Task: estimate the MACE-MPA-0 (machine-learned potential) result for MgHf2N3I (P4/mmm).
Answer: formation energy -1.31 eV/atom

Q: What does WC give for Fe3Pt6NiAg2 (No. 12) (remark: doubtful: it includes the strain energy of another functional's geometry)?
A: The formation energy is -0.05 eV/atom.

Task: estimate the rSCAN result for Li6VBr7Cl (I4mm).
Answer: largest spin moment on one atom 2.659 μB

Q: What does PET-OMAD-S (machine-learned potential) give for a (10-10)-oriented wurtzite ZnO surface (No. 186) (8.5 Å slab)?
A: The surface energy is 0.98 J/m2.

Task: estimate the GLLB-SC result for ZnSiN2 (P3m1).
Answer: computed band gap 1.92 eV

Q: What does SevenNet-0 (machine-learned potential) give for MnCoPtNi (Pmm2)?
A: The volume is 12.2 Å³/atom.

Q: What does r²SCAN give for Sb_Al^0 (next to 4 As) in Al5P2As2Sb (No. 44) (relative to the pure elements, supercell of 30 atoms)?
A: The formation energy is 3.01 eV.

Task: estimate the PBEsol result for a (1 0 0)-oriented B11 ZrAg surface (3.4 Å slab).
Answer: mean distance to the nearest neighbour 2.807 Å, distance between the film's outermost nuclei 1.805 Å and shortest distance between two atoms 2.779 Å

Q: What does r2SCAN+D3(BJ) give for In3GaSe4 (No. 6)?
A: The volume is 28.2 Å³/atom.

Q: What does HSE06@PBE give for Te_Se^0 (site 1 of 2) in Zn5Se2Te3 (No. 8) (30-site supercell)?
A: The computed widest gap near the Fermi level is 1.597 eV and the computed gap between filled and empty levels is 1.597 eV.

Q: What does PBEsol give for a (0001)-oriented HfSn2 surface (No. 180) (7.6 Å slab)?
A: The surface energy is 1.37 J/m2.

Task: estimate the r²SCAN result for TaNbP2 (Imm2).
Answer: lattice constant a 3.324 Å, lattice constant b 6.643 Å and lattice constant c 5.760 Å

Q: What does PBE give for a (0 1 0)-oriented LiBC5 surface (No. 38) (7.6 Å slab)?
A: The surface energy is 3.14 J/m2.

Q: What does PBE give for a neutral C vacancy (next to 6 Ta) in HfTa4C5 (C2/m) (30-atom cell, from the pure elements) (remark: doubtful: it includes the strain energy of another functional's geometry)?
A: The formation energy is 0.76 eV.

Task: estimate the PBE+D3 result for a sheet of Sb4Te5S (remark: doubtful).
Answer: hole mass (harmonic mean over directions) 0.638 m_e

Q: What does PBE give for a (1 1 0)-oriented CoNiSi4 surface (No. 141) (3.8 Å slab)?
A: The surface energy is 1.46 J/m2.

Task: estimate the PBE result for a (1 1 0)-oriented ZrTaC2 surface (No. 123) (6.9 Å slab).
Answer: mean distance to the nearest neighbour 2.235 Å, distance between the film's outermost nuclei 4.670 Å and shortest distance between two atoms 2.100 Å

Q: What does WC give for Al2SbAs (No. 115) (remark: doubtful: it includes the strain energy of another functional's geometry)?
A: The energy of mixing from AlAs and AlSb in the F-43m structure is 32.90 meV/atom.

Task: estimate the r²SCAN result for a (0 1 0)-oriented NbTiO4 surface (No. 65) (13.6 Å slab).
Answer: density of states within about 0.2 eV of the Fermi level 0.544 states/eV per atom

Q: What does HSE06@PBE give for Ge3Si3N8 (No. 146)?
A: The computed widest gap near the Fermi level is 4.452 eV and the computed gap between filled and empty levels is 4.452 eV.

Task: estimate the r2SCAN+D3(BJ) result for HfPtS2Se2 (No. 6).
Answer: lattice constant a 5.959 Å, lattice constant b 3.651 Å and lattice constant c 6.015 Å

Q: What does PET-OMat-S (machine-learned potential) give for Ti4Ni4SnGeSi2 (No. 6)?
A: The volume is 14.3 Å³/atom.

Task: estimate the WC result for Co (Fm-3m).
Answer: density of states within about 0.2 eV of the Fermi level 1.137 states/eV per atom, mean Fermi velocity 3.765 10⁵ m/s, spin polarisation near the Fermi level -73.04 % and largest spin moment on one atom 1.665 μB
Experiment gives Co (cubic close-packed (fcc), nanocrystalline, Fm-3m) an ordered moment of 1.8 μB (film, 21.6 nm, for Co, 300 K, SQUID magnetometry).

Q: What does PBEsol give for a neutral O vacancy (site 2 of 4) in LaTaO4 (Cmc21) (24-atom cell)?
A: The computed widest gap near the Fermi level is 2.739 eV and the computed gap between filled and empty levels is 0.298 eV.

Task: estimate the PBE result for a neutral S interstitial in MnSO4 (Cmcm) (36-atom cell).
Answer: net spin moment of the cell 30 μB and largest spin moment on one atom 4.528 μB

Q: What does PBEsol give for MgZnHfSnO6 (R3)?
A: The bulk modulus is 176 GPa.

Task: estimate the rev-vdW-DF2 result for a (10-10)-oriented Ta5NbN6 surface (No. 189) (4.5 Å slab) (remark: doubtful: it includes the strain energy of another functional's geometry).
Answer: surface energy 3.67 J/m2

Q: What does rigid-ion Morse (force field) give for GeO2 (No. 194)?
A: The volume is 20.8 Å³/atom.
In the lab, GeO2 (P42/mnm) shows a volume of 9.22 Å³/atom (diffraction).

Task: estimate the PBEsol result for WO3 (No. 59) (-1% biaxial strain in the (100) plane).
Answer: lattice constant a 5.284 Å, lattice constant b 5.355 Å and lattice constant c 3.875 Å

Task: estimate the LDA result for La2GaAlO6 (No. 148).
Answer: lattice constant a 5.392 Å, lattice constant c 13.06 Å, density 7.129 g/cm³, mean distance to the nearest neighbour 1.999 Å and shortest distance between two atoms 1.884 Å

Q: What does PBE give for NaAgCo2O4 (No. 12) (remark: doubtful)?
A: The hole mass (harmonic mean over directions) is 3.473 m_e.

Task: estimate the PBEsol result for V_S^0 in MnS (No. 166) (28-site supercell).
Answer: mean outward shift of the defect site's first shell of neighbours -0.241 Å and largest shift of a host atom 0.653 Å